Simulation summary

rocksalt tin selenide by r2SCAN meta-GGA => bulk modulus 53 GPa [experiment: SnSe (alpha-SnSe, GeS type, orthorhombic Pnma): bulk modulus = 31.1 GPa (synchrotron powder XRD in DAC)]
Al₅InN₆ (space group P4/mmm) by DFT (PBEsol) => bulk modulus 235 GPa
TiMoN₂ (space group Pmm2) by DFT (PBEsol) => bulk modulus 340 GPa
PtAgCu₂ (space group Pmm2) by EAM (force field) => bulk modulus 121 GPa
Bi2RuAlO6 (space group R-3) by MACE-MPA-0 (machine-learned potential) => bulk modulus 113 GPa
palladium (Pd) by DFT (PBEsol) => bulk modulus 204 GPa [experiment: bulk modulus = 193.06 GPa (cubic, 298 K)]
Cd₆ZnS₇ (space group I-4m2) by Stillinger-Weber (force field) => bulk modulus 64 GPa
CsBa₂PBr₂ (space group P-6m2) by SevenNet-l3i5 (machine-learned potential) => bulk modulus 21 GPa